Relaxed structures from a DFT study of Sb on Ga's site in GaP (F-43m)

They can include metastable forms and reference structures, such as a clean host or a free molecule. Learned potentials proposed many of the starting structures, and made any amorphous part.

A periodic cell (Ga26P27Sb, charge -1, atomic moments summing to 0.4 μB), relaxed in r2SCAN with forces of up to 0.15 eV/Å left:
54
Lattice="-8.178 0 8.178 0 8.178 8.178 -8.178 8.178 0" pbc="T T T"
Ga -5.491 2.822 2.688
Ga -2.853 0.112 2.827
P -4.101 4.154 4.077
P -6.848 6.841 4.09
P -9.566 9.604 4.108
Ga -5.349 0.111 5.327
Ga -2.707 2.835 5.47
Ga -5.479 5.49 5.455
Ga -8.205 8.214 5.45
Ga -2.688 8.172 5.491
P -6.824 4.095 6.812
P -9.547 6.826 6.809
P -4.106 6.829 6.834
P -12.245 9.605 6.79
P -6.834 9.57 6.82
P -9.523 12.383 6.835
Ga -5.484 2.719 8.171
Ga -8.181 5.463 8.175
Ga -2.799 5.461 8.238
Ga -10.904 8.214 8.152
Ga -5.466 8.209 8.187
Ga -8.187 10.961 8.17
Sb -8.031 15.709 8.325
P -9.542 4.094 9.533
P -12.263 6.84 9.509
P -6.815 6.824 9.542
P -14.995 9.537 9.535
P -9.535 9.569 9.523
P -4.124 9.603 9.542
P -12.31 12.216 9.548
P -6.846 12.373 9.508
P -9.904 14.875 9.882
Ga -8.183 2.718 10.871
Ga -5.454 5.449 10.902
Ga -10.898 5.49 10.879
Ga -13.633 8.182 10.9
Ga -8.168 8.209 10.892
Ga -10.913 10.897 10.915
Ga -8.246 13.634 10.966
P -6.813 9.602 12.235
P -14.985 12.217 12.226
P -9.52 6.83 12.253
P -12.249 9.512 12.284
P -9.548 12.206 12.319
P -12.272 14.991 12.262
Ga -8.117 5.462 13.561
Ga -13.618 10.896 13.621
Ga -10.908 13.625 13.625
Ga -8.195 10.86 13.688
P -14.649 14.875 14.634
P -12.213 12.205 14.985
P -9.454 9.435 15.083
Ga -10.847 10.86 16.339
Ga -13.563 13.631 16.287

A periodic cell (Ga63P64Sb, charge -1, atomic moments summing to 0.5 μB), relaxed in r2SCAN:
128
Lattice="-10.904 0 10.904 0 10.904 10.904 -10.904 10.904 0" pbc="T T T"
Sb -10.515 10.412 0.384
Ga -5.46 2.733 2.725
Ga -2.728 5.455 2.726
Ga -0.021 2.778 2.755
P -4.09 4.092 4.091
P -6.821 6.82 4.082
P -9.549 9.546 4.081
P -12.275 12.27 4.091
Ga -8.178 2.733 5.444
Ga -5.455 5.457 5.449
Ga -8.187 8.185 5.447
Ga -10.895 16.339 5.448
Ga -2.727 2.729 5.457
Ga -10.905 10.902 5.452
Ga -5.421 10.9 5.483
Ga -8.165 13.623 5.457
P -6.813 4.092 6.813
P -9.539 6.813 6.814
P -4.088 6.816 6.816
P -12.267 9.537 6.816
P -6.814 9.537 6.817
P -14.991 12.267 6.816
P -9.541 12.266 6.816
P -12.268 14.993 6.82
Ga -5.445 2.73 8.176
Ga -8.178 5.455 8.175
Ga -10.903 8.173 8.178
Ga -5.451 8.18 8.182
Ga -13.63 10.902 8.177
Ga -8.176 10.904 8.179
Ga -10.903 13.63 8.181
Ga -13.623 16.364 8.184
P -9.543 4.093 9.53
P -12.266 6.808 9.541
P -6.811 6.809 9.544
P -14.991 9.537 9.541
P -9.538 9.536 9.542
P -4.087 9.543 9.539
P -17.716 12.271 9.533
P -12.264 12.262 9.543
P -6.813 12.264 9.544
P -14.987 14.993 9.54
P -9.539 14.992 9.543
P -12.262 17.735 9.546
Ga -8.147 2.78 10.883
Ga -10.901 5.446 10.906
Ga -2.799 8.133 10.906
Ga -13.629 8.173 10.904
Ga -8.174 8.173 10.907
Ga -16.355 10.902 10.902
Ga -10.9 10.9 10.907
Ga -5.447 10.902 10.909
Ga -13.627 13.63 10.904
Ga -8.176 13.63 10.906
Ga -16.359 16.34 10.912
Ga -5.416 16.318 10.901
Ga -10.9 16.359 10.907
P -12.278 4.093 12.264
P -14.992 6.812 12.269
P -9.537 6.808 12.271
P -17.725 9.545 12.258
P -12.265 9.536 12.27
P -6.811 9.536 12.27
P -14.991 12.265 12.266
P -9.536 12.263 12.271
P -4.099 12.287 12.263
P -17.701 14.995 12.277
P -12.265 14.992 12.268
P -6.818 14.998 12.27
P -15.019 17.674 12.278
P -9.552 17.746 12.255
P -20.31 12.461 12.399
P -12.566 20.265 12.499
Ga -16.36 8.184 13.621
Ga -10.901 8.173 13.633
Ga -13.629 10.903 13.632
Ga -8.172 10.901 13.636
Ga -16.349 13.623 13.643
Ga -10.901 13.63 13.632
Ga -19.077 16.35 13.634
Ga -13.626 16.347 13.646
Ga -8.194 16.369 13.613
Ga -16.353 19.076 13.634
Ga -19.056 10.921 13.655
Ga -2.822 10.936 13.69
Ga -10.936 19.057 13.667
P -12.263 6.809 14.997
P -14.991 9.536 14.993
P -9.537 9.536 14.996
P -17.68 12.258 15.03
P -12.263 12.264 14.995
P -6.81 12.266 14.998
P -20.435 14.994 15.01
P -14.983 14.978 15.005
P -9.538 14.998 14.99
P -17.713 17.71 14.998
P -12.26 17.669 15.041
P -15.016 20.435 15.026
Ga -13.625 8.18 16.357
Ga -10.898 10.902 16.36
Ga -13.622 13.619 16.377
Ga -16.35 16.346 16.362
Ga -10.907 16.318 16.391
Ga -19.078 19.076 16.359
Ga -13.627 19.067 16.36
Ga -16.351 21.795 16.36
P -12.268 9.544 17.721
P -9.545 12.286 17.709
P -17.706 14.978 17.728
P -20.433 17.674 17.692
P -14.985 17.706 17.726
P -17.685 20.434 17.695
P -14.96 12.245 17.752
P -12.251 14.959 17.751
Ga -10.901 8.133 19.01
Ga -8.116 10.936 18.985
Ga -13.567 10.931 19.145
Ga -16.335 13.619 19.09
Ga -10.929 13.579 19.138
Ga -19.065 16.346 19.086
Ga -13.624 16.335 19.087
Ga -16.35 19.067 19.085
P -20.208 20.263 20.145
P -12.175 12.193 20.54
P -14.96 14.959 20.459
P -17.668 17.668 20.451
Ga -13.576 13.58 21.782
Ga -19.042 19.055 21.775

A periodic cell (Ga63P64Sb, charge +1, atomic moments summing to 0.5 μB), relaxed in r2SCAN:
128
Lattice="-10.904 0 10.904 0 10.904 10.904 -10.904 10.904 0" pbc="T T T"
Ga -2.754 2.755 0.034
Ga -5.446 5.443 0.005
Ga -8.134 8.138 0.008
Ga -5.461 2.735 2.73
Ga -8.178 5.455 2.726
Ga -2.733 5.459 2.731
Ga -5.45 8.176 2.727
Ga -2.794 0.031 2.792
Ga -0.029 2.768 2.765
Ga -10.895 8.139 2.77
Ga -8.148 10.879 2.756
P -4.091 4.091 4.09
P -6.817 6.818 4.087
P -9.546 9.539 4.092
P -12.271 12.271 4.099
Ga -8.174 2.735 5.442
Ga -0.006 5.446 5.449
Ga -2.731 8.175 5.447
Ga -5.452 0.004 5.452
Ga -2.732 2.734 5.46
Ga -10.899 5.443 5.458
Ga -5.453 5.456 5.451
Ga -13.627 8.176 5.46
Ga -8.177 8.176 5.454
Ga -10.905 10.904 5.457
Ga -5.45 10.897 5.454
Ga -8.18 13.624 5.458
P -6.814 4.091 6.813
P -9.542 6.815 6.814
P -4.089 6.816 6.815
P -12.266 9.542 6.816
P -6.816 9.54 6.814
P -14.992 12.268 6.816
P -9.544 12.264 6.817
P -12.267 14.993 6.82
Ga -8.112 0.032 8.11
Ga -0.013 8.136 8.13
Ga -5.444 2.734 8.172
Ga -10.87 2.754 8.15
Ga -13.625 5.455 8.184
Ga -8.173 5.459 8.171
Ga -2.728 5.453 8.177
Ga -16.348 8.176 8.181
Ga -10.903 8.179 8.177
Ga -5.457 8.175 8.174
Ga -13.629 10.906 8.179
Ga -8.18 10.902 8.178
Ga -2.751 10.871 8.153
Ga -10.904 13.629 8.18
Ga -5.456 13.624 8.183
Ga -8.178 16.345 8.179
P -9.538 4.1 9.54
P -12.265 6.817 9.543
P -6.815 6.815 9.541
P -14.993 9.543 9.542
P -9.542 9.54 9.541
P -4.096 9.536 9.544
P -17.709 12.271 9.537
P -12.267 12.267 9.541
P -6.818 12.263 9.543
P -14.989 14.993 9.541
P -9.545 14.994 9.544
P -12.266 17.724 9.542
Ga -8.139 2.768 10.875
Ga -5.455 5.446 10.899
Ga -10.904 5.459 10.904
Ga -2.775 8.135 10.891
Ga -13.631 8.179 10.904
Ga -8.179 8.179 10.902
Ga -16.352 10.905 10.903
Ga -10.904 10.904 10.903
Ga -5.459 10.903 10.904
Ga -13.628 13.63 10.904
Ga -8.181 13.63 10.904
Ga -10.904 16.358 10.904
Sb -10.885 21.736 10.923
P -12.268 4.1 12.27
P -14.994 6.815 12.266
P -9.543 6.817 12.265
P -17.716 9.539 12.263
P -12.267 9.54 12.266
P -6.817 9.542 12.266
P -14.991 12.264 12.264
P -9.542 12.267 12.266
P -4.102 12.269 12.272
P -17.71 14.998 12.273
P -12.264 14.994 12.263
P -6.82 14.995 12.266
P -15.01 17.697 12.273
P -9.544 17.726 12.264
P -20.353 12.381 12.359
P -12.441 20.325 12.43
Ga -8.182 5.456 13.626
Ga -10.906 8.179 13.629
Ga -5.46 8.177 13.627
Ga -13.63 10.902 13.628
Ga -8.18 10.907 13.628
Ga -16.35 13.624 13.628
Ga -10.904 13.63 13.627
Ga -13.629 16.346 13.63
P -12.267 6.815 14.992
P -14.994 9.54 14.992
P -9.542 9.542 14.991
P -17.711 12.267 15.001
P -12.265 12.263 14.99
P -6.816 12.269 14.991
P -20.439 14.998 15.003
P -14.993 14.987 14.995
P -9.542 14.995 14.988
P -17.72 17.715 14.992
P -12.272 17.697 15.011
P -15.015 20.433 15.016
Ga -8.182 8.178 16.349
Ga -10.903 10.903 16.349
Ga -13.625 13.624 16.352
Ga -16.356 16.354 16.356
P -12.264 9.536 17.712
P -14.994 12.266 17.718
P -9.536 12.269 17.705
P -17.716 14.987 17.719
P -12.269 14.99 17.719
P -20.439 17.697 17.702
P -14.991 17.713 17.721
P -17.696 20.433 17.697
P -20.282 20.326 20.272
P -12.336 12.345 20.376
P -14.993 14.99 20.443
P -17.701 17.697 20.44

A periodic cell (Ga26P27Sb), relaxed in r2SCAN with forces of up to 0.17 eV/Å left:
54
Lattice="-8.178 0 8.178 0 8.178 8.178 -8.178 8.178 0" pbc="T T T"
Ga -5.435 5.437 0.024
Ga -2.766 2.784 0.057
Ga -8.123 5.441 2.716
Ga -5.461 8.145 2.699
Ga -8.178 10.905 2.732
Ga -5.414 2.722 2.753
Ga -10.89 8.16 2.768
P -4.054 4.092 4.112
P -6.796 6.807 4.089
P -9.517 9.53 4.107
Ga -8.104 2.782 5.396
Ga -13.563 8.158 5.442
Ga -5.415 5.474 5.462
Ga -8.153 8.165 5.466
Ga -10.873 10.903 5.475
P -6.781 4.108 6.815
P -9.526 6.797 6.813
P -4.056 6.831 6.829
P -12.237 9.528 6.829
P -6.788 9.53 6.826
P -9.509 12.268 6.838
Ga -5.429 2.736 8.163
Ga -8.163 5.454 8.184
Ga -10.876 8.162 8.191
Ga -5.428 8.182 8.202
Ga -8.149 10.892 8.195
Ga -10.898 13.623 8.186
P -12.252 6.803 9.544
P -14.971 9.553 9.539
P -12.247 12.254 9.54
P -9.527 4.102 9.563
P -6.797 6.808 9.554
P -9.519 9.532 9.554
P -4.058 9.529 9.579
P -6.78 12.254 9.553
P -9.55 14.939 9.612
Ga -10.881 5.469 10.927
Ga -8.15 8.182 10.921
Ga -10.888 10.895 10.919
Ga -13.613 13.619 10.905
P -12.323 9.517 12.197
P -9.49 12.293 12.211
P -9.514 6.823 12.291
P -6.762 9.524 12.284
P -14.981 12.252 12.265
P -12.231 14.956 12.278
Ga -10.935 8.192 13.587
Ga -13.606 10.893 13.63
Ga -16.333 13.614 13.623
Ga -10.871 13.575 13.636
P -10.104 10.188 14.415
P -12.298 12.29 15.013
P -14.896 14.937 14.958
Sb -8.398 8.333 16.104

A periodic cell (Ga26P27Sb, charge -2), relaxed in r2SCAN with forces of up to 0.13 eV/Å left:
54
Lattice="-8.178 0 8.178 0 8.178 8.178 -8.178 8.178 0" pbc="T T T"
Ga -5.49 8.21 2.739
Ga -0.113 2.753 2.815
P -6.865 6.812 4.035
P -4.123 4.108 4.064
P -9.633 9.504 4.064
Ga -2.736 2.741 5.425
Ga -5.478 5.506 5.429
Ga -8.214 8.18 5.406
Ga -0.017 5.458 5.474
Ga -2.673 8.165 5.513
P -12.251 9.527 6.729
P -6.84 4.128 6.762
P -9.567 6.791 6.78
P -4.081 6.802 6.82
P -6.838 9.529 6.781
P -9.577 12.292 6.807
Ga -5.629 2.557 8.043
Ga -10.917 8.187 8.121
Ga -8.203 10.913 8.137
Ga -8.196 5.449 8.16
Ga -5.471 8.165 8.152
Sb -15.653 8.671 8.197
Ga -2.731 10.889 8.178
Ga -10.922 13.614 8.253
P -12.318 12.191 9.422
P -9.575 15.04 9.44
P -12.313 6.847 9.497
P -6.824 6.792 9.533
P -9.557 9.536 9.512
P -4.112 9.529 9.528
P -6.853 12.293 9.506
P -9.582 4.107 9.551
P -14.417 10.304 10.303
Ga -13.643 13.525 10.848
Ga -8.283 13.694 10.817
Ga -10.924 16.258 10.829
Ga -10.95 5.499 10.887
Ga -8.185 8.18 10.887
Ga -10.953 10.912 10.861
Ga -5.488 10.918 10.864
P -9.55 12.263 12.206
P -12.289 14.94 12.187
P -9.54 6.814 12.267
P -12.171 9.486 12.319
P -6.821 9.545 12.253
P -15.041 12.297 12.315
Ga -5.417 8.136 13.549
Ga -13.629 10.877 13.575
Ga -8.209 10.934 13.597
Ga -10.924 13.605 13.574
P -14.919 14.941 14.884
P -9.508 9.569 15.01
P -12.261 12.236 14.972
Ga -13.625 13.607 16.307

A periodic cell (Ga26P27Sb, charge -2), relaxed in r2SCAN with forces of up to 0.24 eV/Å left:
54
Lattice="-8.178 0 8.178 0 8.178 8.178 -8.178 8.178 0" pbc="T T T"
Ga -5.51 5.515 0.018
Ga -5.438 2.735 2.746
Ga -8.168 5.514 2.673
Ga -10.911 8.165 2.787
P -4.067 4.094 4.117
P -6.793 6.812 4.091
P -9.51 9.529 4.117
Ga -8.086 2.839 5.458
Ga -5.445 5.461 5.487
Ga -8.16 8.146 5.479
Ga -13.586 8.165 5.47
Ga -10.875 10.901 5.484
Ga -5.376 10.855 5.479
Ga -2.543 8.136 5.65
P -9.517 6.768 6.847
P -6.801 9.527 6.844
P -9.53 12.297 6.838
P -6.73 4.073 6.88
P -4.123 6.79 6.864
P -12.243 9.534 6.853
Ga -8.152 5.406 8.213
Ga -10.885 8.149 8.204
Ga -5.452 8.153 8.219
Ga -8.174 10.909 8.19
Ga -10.948 13.61 8.23
Ga -10.904 2.833 8.273
Ga -13.627 10.832 8.294
P -6.812 12.288 9.55
P -9.485 4.07 9.632
P -12.268 6.812 9.572
P -6.785 6.778 9.585
P -14.97 9.444 9.566
P -9.519 9.527 9.565
P -4.075 9.54 9.579
P -12.241 12.208 9.596
P -9.614 14.996 9.559
Ga -10.873 5.463 10.921
Ga -8.146 8.159 10.919
Ga -16.248 10.829 10.909
Ga -13.586 8.218 10.955
Ga -10.883 10.855 10.99
Ga -13.599 13.584 10.952
P -9.499 6.795 12.248
P -9.468 12.323 12.19
P -6.781 9.543 12.294
P -14.954 12.206 12.305
P -12.233 14.957 12.322
P -12.194 9.418 12.35
Ga -16.314 13.613 13.603
Ga -10.864 13.523 13.677
P -10.15 10.496 14.383
P -14.992 15.001 14.947
P -12.351 12.323 15.07
Sb -8.777 8.286 15.788

A periodic cell (Ga26P27Sb, charge -1, atomic moments summing to 0.5 μB), relaxed in r2SCAN with forces of up to 0.17 eV/Å left:
54
Lattice="-8.178 0 8.178 0 8.178 8.178 -8.178 8.178 0" pbc="T T T"
Sb -7.719 7.644 0.453
Ga -2.824 0.066 2.772
Ga -8.223 5.445 2.777
P -4.105 4.126 4.077
P -6.837 6.853 4.083
P -9.562 9.575 4.089
Ga -5.41 0.067 5.36
Ga -5.471 5.5 5.438
Ga -2.726 2.776 5.453
Ga -8.194 8.206 5.45
P -6.82 4.122 6.795
P -9.552 6.832 6.808
P -4.093 6.85 6.806
P -12.267 9.578 6.796
P -6.822 9.562 6.814
P -9.54 12.324 6.824
Ga -5.437 2.8 8.149
Ga -13.577 5.442 8.134
Ga -8.186 5.468 8.174
Ga -2.784 5.469 8.182
Ga -10.909 8.205 8.166
Ga -5.455 8.2 8.18
Ga -8.18 10.932 8.178
P -9.563 4.119 9.538
P -12.272 6.847 9.524
P -6.82 6.829 9.537
P -9.545 9.562 9.536
P -4.11 9.59 9.53
P -12.273 12.267 9.549
P -6.841 12.335 9.515
P -14.875 9.731 9.652
P -9.817 14.872 9.777
Ga -8.21 2.789 10.914
Ga -10.916 5.495 10.891
Ga -5.461 5.468 10.902
Ga -13.599 8.215 10.933
Ga -8.177 8.201 10.903
Ga -10.901 10.919 10.927
Ga -5.486 10.963 10.871
P -6.826 9.591 12.248
P -9.549 6.85 12.267
P -12.219 9.54 12.315
P -9.53 12.224 12.329
P -14.992 12.26 12.262
P -12.278 15.002 12.261
Ga -8.181 5.462 13.577
Ga -13.611 10.916 13.633
Ga -10.911 13.627 13.624
Ga -10.816 8.249 13.721
Ga -8.218 10.854 13.711
P -14.755 14.862 14.715
P -12.206 12.223 15.002
P -9.393 9.449 15.148
Ga -10.828 10.854 16.315

A periodic cell (Ga26P27Sb, charge +1, atomic moments summing to 0.5 μB), relaxed in r2SCAN with forces of up to 0.17 eV/Å left:
54
Lattice="-8.178 0 8.178 0 8.178 8.178 -8.178 8.178 0" pbc="T T T"
Ga -2.753 2.751 0.031
Ga -5.418 5.428 0.016
Ga -5.452 2.745 2.72
Ga -2.728 5.448 2.72
Ga -2.792 0.025 2.786
Ga -0.032 2.762 2.76
Ga -8.167 5.428 2.761
Ga -5.426 8.154 2.753
P -4.091 4.1 4.088
P -6.818 6.817 4.093
P -9.546 9.54 4.098
Ga -5.4 0.031 5.394
Ga -8.144 2.748 5.426
Ga -2.726 2.742 5.448
Ga -0.025 5.425 5.411
Ga -2.747 8.146 5.431
Ga -5.457 5.45 5.452
Ga -10.894 5.455 5.46
Ga -8.179 8.183 5.455
Ga -5.459 10.894 5.46
P -6.821 4.095 6.821
P -9.54 6.821 6.814
P -4.099 6.815 6.815
P -12.254 9.544 6.809
P -6.819 9.538 6.818
P -9.537 12.273 6.822
Ga -5.418 2.76 8.146
Ga -2.772 5.421 8.16
Ga -8.179 5.469 8.176
Ga -10.9 8.183 8.176
Ga -5.459 8.182 8.177
Ga -8.18 10.901 8.177
Sb -8.155 16.288 8.208
P -9.535 4.095 9.534
P -12.261 6.819 9.539
P -6.816 6.821 9.54
P -9.538 9.538 9.537
P -4.102 9.542 9.544
P -6.826 12.277 9.533
P -14.907 9.648 9.626
P -12.269 12.255 9.552
P -9.721 14.879 9.703
Ga -5.462 5.458 10.894
Ga -8.179 8.182 10.897
Ga -10.896 10.893 10.898
P -6.809 9.545 12.249
P -9.543 6.815 12.254
P -12.261 9.546 12.274
P -14.985 12.26 12.269
P -9.546 12.252 12.274
P -12.272 14.969 12.273
P -14.838 14.887 14.823
P -9.596 9.605 14.937
P -12.263 12.256 14.987

A periodic cell (Ga26P27Sb, charge -1, net moment 1 μB), relaxed in HSE06:
54
Lattice="-8.178 0 8.178 0 8.178 8.178 -8.178 8.178 0" pbc="T T T"
Sb -7.815 7.57 0.349
Ga -5.486 2.8 2.694
Ga -2.836 0.088 2.797
Ga -8.227 5.453 2.782
P -4.096 4.133 4.082
P -6.834 6.847 4.087
P -9.558 9.586 4.104
Ga -5.379 0.091 5.344
Ga -5.461 5.498 5.45
Ga -2.708 2.807 5.468
Ga -8.19 8.209 5.455
P -6.82 4.114 6.801
P -9.547 6.83 6.809
P -4.087 6.845 6.822
P -12.25 9.589 6.8
P -6.82 9.568 6.821
P -9.521 12.354 6.837
Ga -13.569 5.447 8.13
Ga -5.462 2.758 8.156
Ga -8.18 5.469 8.178
Ga -2.791 5.46 8.215
Ga -10.9 8.208 8.168
Ga -5.452 8.207 8.188
Ga -8.176 10.944 8.18
P -9.554 4.113 9.537
P -12.267 6.845 9.524
P -6.815 6.832 9.542
P -9.535 9.567 9.537
P -4.109 9.606 9.534
P -6.84 12.353 9.516
P -14.934 9.627 9.595
P -12.29 12.237 9.553
P -9.851 14.876 9.826
Ga -8.201 2.753 10.892
Ga -10.904 5.497 10.896
Ga -5.457 5.455 10.903
Ga -13.608 8.204 10.925
Ga -8.169 8.207 10.906
Ga -10.901 10.909 10.93
P -14.984 12.232 12.245
P -9.533 6.846 12.272
P -12.222 9.524 12.311
P -6.824 9.606 12.25
P -9.53 12.218 12.328
P -12.274 14.994 12.261
Ga -8.142 5.458 13.567
Ga -13.603 10.908 13.633
Ga -10.908 13.623 13.626
Ga -10.819 8.227 13.717
Ga -8.217 10.853 13.715
P -14.695 14.866 14.677
P -12.202 12.216 15.005
P -9.389 9.428 15.149
Ga -10.821 10.852 16.32

A periodic cell (Ga26P27Sb, charge -3, net moment 1 μB), relaxed in HSE06:
54
Lattice="-8.178 0 8.178 0 8.178 8.178 -8.178 8.178 0" pbc="T T T"
Ga -8.198 5.597 2.61
Ga -2.811 0.169 2.8
P -6.795 6.851 4.041
P -4.091 4.111 4.069
P -9.503 9.616 4.068
Ga -2.704 2.757 5.447
Ga -5.469 5.484 5.441
Ga -8.172 8.185 5.405
P -6.796 4.063 6.784
P -9.533 6.814 6.772
P -4.068 6.847 6.774
P -6.799 9.546 6.785
P -12.269 9.563 6.779
P -9.523 12.285 6.792
Ga -8.149 5.451 8.132
Ga -10.908 8.189 8.13
Ga -8.169 10.912 8.146
Ga -2.618 5.602 8.163
Ga -5.424 8.184 8.156
Ga -13.655 10.855 8.219
Sb -8.603 15.395 8.556
P -15.095 9.472 9.39
P -12.257 12.243 9.437
P -9.529 4.106 9.511
P -12.278 6.832 9.505
P -6.788 6.812 9.521
P -9.533 9.534 9.513
P -4.089 9.613 9.495
P -6.816 12.292 9.497
P -10.455 14.431 10.43
Ga -8.098 2.714 10.808
Ga -13.678 8.271 10.815
Ga -10.898 5.485 10.877
Ga -8.152 8.19 10.89
Ga -10.894 10.948 10.875
Ga -5.474 10.941 10.861
Ga -13.555 13.613 10.86
P -12.235 9.532 12.217
P -14.967 12.26 12.211
P -9.525 6.832 12.26
P -6.792 9.556 12.255
P -9.448 12.223 12.252
P -12.315 15.012 12.307
Ga -10.87 13.608 13.541
Ga -13.596 10.903 13.579
Ga -16.303 13.622 13.599
Ga -10.844 8.263 13.656
Ga -8.217 10.843 13.652
Ga -13.658 16.341 13.651
P -12.227 12.257 14.953
P -14.983 14.997 14.955
P -9.414 9.455 15.085
Ga -10.828 10.885 16.268
Ga -13.619 13.628 16.275

A periodic cell (Ga26P27Sb, charge -2, net moment 2 μB), relaxed in HSE06:
54
Lattice="-8.178 0 8.178 0 8.178 8.178 -8.178 8.178 0" pbc="T T T"
Ga -2.778 0.123 2.754
P -6.805 6.847 4.043
P -4.082 4.12 4.063
P -9.514 9.601 4.064
Ga -2.702 2.771 5.446
Ga -5.463 5.479 5.433
Ga -8.177 8.19 5.413
P -6.801 4.077 6.785
P -9.534 6.821 6.779
P -4.069 6.843 6.779
P -12.255 9.561 6.771
P -6.808 9.552 6.789
P -9.506 12.32 6.794
Ga -8.158 5.457 8.139
Ga -10.903 8.196 8.139
Ga -2.719 5.485 8.151
Ga -5.433 8.188 8.157
Ga -13.655 10.851 8.171
Ga -8.173 10.924 8.153
Sb -8.559 15.681 8.591
P -15.06 9.497 9.425
P -9.528 4.098 9.509
P -12.275 6.838 9.509
P -6.795 6.818 9.519
P -9.53 9.546 9.515
P -4.087 9.601 9.495
P -12.3 12.213 9.468
P -6.812 12.314 9.488
P -10.335 14.4 10.286
Ga -8.118 2.723 10.832
Ga -13.659 8.251 10.835
Ga -10.89 5.485 10.869
Ga -8.155 8.195 10.886
Ga -10.897 10.937 10.883
Ga -5.467 10.948 10.862
Ga -13.576 13.624 10.871
Ga -8.18 13.675 10.856
P -12.246 9.534 12.235
P -6.787 9.559 12.241
P -14.975 12.273 12.228
P -9.527 6.837 12.255
P -9.476 12.212 12.284
P -12.29 15.02 12.275
Ga -10.849 8.246 13.645
Ga -5.45 8.166 13.618
Ga -8.183 10.847 13.643
Ga -13.607 10.911 13.592
Ga -10.884 13.623 13.559
Ga -16.287 13.672 13.609
P -12.24 12.273 14.957
P -14.97 15.063 14.955
P -9.435 9.483 15.055
Ga -10.848 10.895 16.278
Ga -13.626 13.667 16.269

A periodic cell (Ga26P27Sb, charge -1, net moment 1 μB), relaxed in DD-RSH-CAM:
54
Lattice="-8.178 0 8.178 0 8.178 8.178 -8.178 8.178 0" pbc="T T T"
Sb -7.816 7.554 0.348
Ga -5.489 2.806 2.691
Ga -2.841 0.098 2.8
Ga -8.229 5.453 2.783
P -4.096 4.133 4.082
P -6.836 6.849 4.086
P -9.558 9.59 4.106
Ga -5.375 0.102 5.338
Ga -5.462 5.499 5.447
Ga -2.706 2.812 5.471
Ga -8.191 8.209 5.456
P -6.82 4.117 6.799
P -9.547 6.83 6.809
P -4.088 6.846 6.822
P -12.247 9.593 6.8
P -6.821 9.568 6.82
P -9.519 12.36 6.84
Ga -13.567 5.447 8.128
Ga -5.465 2.757 8.153
Ga -8.18 5.469 8.177
Ga -2.792 5.462 8.215
Ga -10.9 8.208 8.167
Ga -5.453 8.208 8.188
Ga -8.177 10.943 8.18
P -9.556 4.115 9.537
P -12.269 6.847 9.522
P -6.816 6.832 9.541
P -9.536 9.568 9.536
P -4.113 9.612 9.531
P -6.844 12.36 9.512
P -14.944 9.618 9.585
P -12.292 12.235 9.553
P -9.852 14.885 9.827
Ga -8.204 2.751 10.888
Ga -10.906 5.498 10.896
Ga -5.458 5.454 10.902
Ga -13.61 8.203 10.924
Ga -8.169 8.207 10.905
Ga -10.901 10.908 10.93
P -6.827 9.612 12.247
P -14.983 12.23 12.243
P -9.534 6.847 12.271
P -12.219 9.522 12.313
P -9.528 12.213 12.332
P -12.275 14.992 12.26
Ga -8.143 5.459 13.566
Ga -13.603 10.907 13.634
Ga -10.908 13.622 13.625
Ga -10.813 8.225 13.723
Ga -8.218 10.845 13.725
P -14.694 14.874 14.675
P -12.198 12.21 15.006
P -9.367 9.402 15.172
Ga -10.81 10.844 16.32

A periodic cell (Ga26P27Sb, charge -3, net moment 1 μB), relaxed in DD-RSH-CAM with forces of up to 0.11 eV/Å left:
54
Lattice="-8.178 0 8.178 0 8.178 8.178 -8.178 8.178 0" pbc="T T T"
Ga -8.197 5.597 2.61
Ga -2.81 0.175 2.799
P -6.793 6.852 4.04
P -4.091 4.113 4.069
P -9.497 9.621 4.067
Ga -2.703 2.758 5.446
Ga -5.47 5.483 5.441
Ga -8.172 8.184 5.405
P -6.796 4.06 6.784
P -9.535 6.812 6.771
P -4.067 6.847 6.771
P -6.798 9.547 6.783
P -12.269 9.566 6.779
P -9.524 12.286 6.794
Ga -8.148 5.45 8.132
Ga -10.909 8.189 8.131
Ga -8.169 10.911 8.147
Ga -2.619 5.601 8.162
Ga -5.424 8.181 8.156
Ga -13.662 10.847 8.219
Sb -8.609 15.404 8.565
P -15.111 9.454 9.375
P -12.255 12.241 9.429
P -9.53 4.107 9.512
P -12.282 6.833 9.504
P -6.788 6.81 9.523
P -9.534 9.534 9.514
P -4.088 9.617 9.489
P -6.817 12.294 9.497
P -10.459 14.427 10.433
Ga -8.092 2.712 10.8
Ga -13.683 8.274 10.81
Ga -10.899 5.487 10.877
Ga -8.152 8.19 10.891
Ga -10.895 10.95 10.875
Ga -5.473 10.942 10.86
Ga -13.55 13.611 10.859
P -12.234 9.527 12.215
P -9.439 12.22 12.25
P -14.968 12.263 12.21
P -9.524 6.832 12.263
P -6.792 9.558 12.254
P -12.314 15.013 12.307
Ga -10.867 13.604 13.536
Ga -13.593 10.903 13.577
Ga -16.299 13.627 13.605
Ga -10.839 8.265 13.661
Ga -8.217 10.836 13.658
Ga -13.659 16.345 13.653
P -12.226 12.26 14.954
P -14.994 15.016 14.966
P -9.4 9.438 15.1
Ga -10.821 10.883 16.263
Ga -13.625 13.632 16.272
